DFT results

GGA-PBEsol run on monoclinic Al5Cu2NiRh2 (space group C2/m), -1.6% axial strain in the [010] direction finished: atomic volume = 13.6 Å³ per atom
SevenNet-l3i5 (machine-learned potential) run on orthorhombic AlCu6Si (space group Pmm2) finished: enthalpy of formation = -0.14 eV/atom
GGA-PBEsol run on BiSbSe3, sheet, +4% biaxial strain in its plane finished: average nearest-neighbour interatomic distance = 2.880 Å, geometric thickness (center to center of the outermost atoms) = 6.625 Å, min. Sb–1NN distance = 2.827 Å, longest Sb–X distance (X = first-shell neighbor) = 3.011 Å
GGA-PBE run on monoclinic AuIrMn3Mo3 (space group Pm) finished: atomic volume = 14.1 Å³ per atom
GGA-PBEsol run on tetragonal CoRuGeSi (space group P4mm), fixed RuIrGeSi cell finished: DOS near EF (about ±0.2 eV) = 0.515 states/eV per atom, spin polarisation near the Fermi level = -22.39 %, largest atomic spin magnetic moment = 0.667 Bohr magnetons, isotropically averaged Drude plasma energy = 3.932 eV, intraband plasma energy for polarisation parallel to the basal plane = 4.115 eV, intraband plasma frequency ωp (E ∥ c) = 3.537 eV
HSE06@PBE run on hexagonal ordered Mg0.5Zn0.5Se (space group P6_3mc), 4 GPa finished: computed direct band gap = 3.051 eV
GGA-PBEsol run on sulvanite copper niobium sulfide finished: lattice parameter along the a axis = 5.435 Å, calculated density = 4.260 g/cm³, average nearest-neighbour interatomic distance = 2.318 Å, min. S–1NN distance = 2.305 Å, longest S–X distance (X = first-shell neighbor) = 2.338 Å [expt.: a = 5.5 Å (X-ray diffraction)]
r²SCAN run on TiMoGe2 (space group P-6m2), +2.4% biaxial strain in the (0001) plane, other dimensions held finished: DOS near EF (about ±0.2 eV) = 0.627 states/eV per atom, average Fermi velocity = 3.703 10⁵ m/s, energy difference ΔE with respect to the unstrained lattice = 14.75 meV atom⁻¹, mean in-plane normal stress in the tension-positive convention = 6.038 GPa
LDA run on orthorhombic TiHfZrSr3O9 (space group Amm2), -1.5% equibiaxial strain in (100) finished: energy difference ΔE with respect to the unstrained lattice = 7.736 meV atom⁻¹, mean in-plane normal stress in the tension-positive convention = -6.321 GPa
optB88-vdW run on WMoAl10 (space group P312), -0.75% uniaxial strain along [1-100] finished: DOS near EF (about ±0.4 eV) = 0.180 states/eV per atom
LDA run on rhombohedral ordered AlTe0.25Se0.5S0.25 (space group R3m) (remark: without LO-TO splitting) finished: highest optical phonon frequency at Γ = 462 cm⁻¹
PBE+D4 run on ZnCdSeTe (space group Pmm2), +2% uniaxial strain along [010], other dimensions held finished: electron band mass = 0.06 mₑ
PW91+U run on monoclinic titanium(IV) oxide (space group P2_1/c), fixed ZrO2 cell finished: hole effective mass (harmonic mean over directions) = 1.536 mₑ [expt.: unstrained TiO2 (anatase, I41/amd): hole mass 0.8 m_e]
PBE0@PBE run on trigonal dilithium hexafluorozirconate finished: computed band gap = 10.34 eV
r²SCAN run on triclinic TlV4O8 (space group P1) finished: net magnetic moment μ = 0.00 μB/atom
PET-OMat-S (machine-learned potential) run on rhombohedral Al2TiBiO6 (space group R3) (remark: without LO-TO splitting) finished: highest optical phonon frequency at Γ = 679 cm⁻¹